[HSE06@PBE] sodium metaniobate (NaNbO3) in R3m, no. 160: theoretical smallest valence-to-conduction band gap at the same k-point = 5.280 eV [experiment: NaNbO3 (Pbcm): smallest direct gap 4.45 eV (295 K, spectroscopic ellipsometry)]
[PET-OMAD-S+D3(BJ) (machine-learned potential)] h-scandium(III) nitride in P63/mmc, no. 194: mean atomic volume = 13 Å³ per atom [experiment: ScN (Fm-3m): volume 10.94 Å³/atom (diffraction)]
[AM05] HfZrTiN3 in P3m1, no. 156: density of states within about 0.2 eV of the Fermi energy = 0.334 states/eV per atom
[PBE0@PBE] BaAl2ZrO6 in R32, no. 155: theoretical E_gap = 5.7 eV
[HSE06@PBE] Al4Se3S, 2D sheet: electron affinity (EA) = 3.6 eV
[PBE] copper iron tin sulphide (Cu2FeSnS4) in Fmm2, no. 42, -1.5% (001) biaxial strain: magnetic moment per atom = 0.0 μ_B/atom
[PET-OMat-S (machine-learned potential)] YGa5N6 in C2/m, no. 12: lowest zone-centre optic mode frequency (negative when imaginary) = -104.8 cm-1
[CHGNet 0.3.0 (machine-learned potential)] Fe3Ni2 in C2/m, no. 12, +1.2% (100) biaxial strain (remark: doubtful: this method may have relaxed the cell to another structure than the given one): total energy per atom referenced to zero strain = 1.707 meV atom⁻¹, mean in-plane stress σ∥ (positive = tensile) = 2.079 GPa
[PBE] SrSnO3 in Pm-3m, on the lattice of BaSnO3: K0 = 107 GPa
[PBE+D3(BJ)] HfSSe in P-3m1, no. 164, at p = 4 GPa: lowest zone-centre optic mode frequency (negative when imaginary) = 36.76 cm-1
[PBEsol] Ni3Zn3GaAs in Amm2, no. 38: density of states within about 0.2 eV of the Fermi energy = 0.440 states/eV per atom
[SevenNet-l3i5 (machine-learned potential)] Nb2S5 in C2/m, no. 12: formation energy = -0.6 eV per atom
[PBE] RuFeCS in Pmn21, no. 31: magnetic moment per atom = 0.2 μ_B/atom
[CHGNet 0.3.0 (machine-learned potential)] NbTa2O6 in P-3m1, no. 164: mean atomic volume = 11 Å³ per atom
[PBE] InGaSbAs in R3m, no. 160: mean atomic volume = 30 Å³ per atom
[r2SCAN+rVV10] SnSi3 in P-4m2, no. 115: theoretical E_gap = 0.3 eV
[MACE-MPA-0 (machine-learned potential)] gallium monophosphide (GaP) in R-3m, no. 166, +1.5% (0001) biaxial strain: total energy per atom referenced to zero strain = 5.019 meV atom⁻¹, mean in-plane stress σ∥ (positive = tensile) = 2.455 GPa
[PBEsol] InGaP2 in Cm, no. 8, +1% (001) biaxial strain, out-of-plane dimension fixed: average nearest-neighbour interatomic distance = 2.414 Å, shortest In–neighbor distance in the first coordination shell = 2.522 Å, distance from indium to the furthest atom in its first coordination sphere = 2.579 Å
[r2SCAN] cubic molybdic anhydride, using the OsO3 cell parameters: K0 = 286 GPa
[r2SCAN] TiVN2 in P-6m2, at 4 GPa: mean atomic volume = 9 Å³ per atom
[PBE] Ru3Rh2Al5 in P4/mmm, no. 123 (remark: doubtful: the k-mesh, or the interpolation on it, may be too coarse): N(EF) = 0.572 states/eV per atom
[PBE] Mg2TiGeO6 in R3, no. 146, +1.6% (0001) biaxial strain, out-of-plane dimension fixed: total energy per atom referenced to zero strain = 6.643 meV atom⁻¹, mean in-plane stress σ∥ (positive = tensile) = 6.698 GPa
[SevenNet-0 (machine-learned potential)] Rb2TeBrF6 in Fm-3m, no. 225: mean atomic volume = 24 Å³ per atom
[r2SCAN] hafnium titanate (HfTiO4) in Cm, no. 8, uniaxial [010] strain of +2%: theoretical smallest valence-to-conduction band gap at the same k-point = 3.491 eV